Q: What does r2SCAN give for calcium metastannate (CaSnO₃) (space group R-3, #148)?
A: The average volume per atom is 13.4 Å³ per atom.
In experiments on it, the volume is 13.29 Å³/atom (diffraction).

Q: What does optB88-vdW give for InSbTe₄ (space group C2/m, #12)?
A: The average volume per atom is 32.7 Å³ per atom.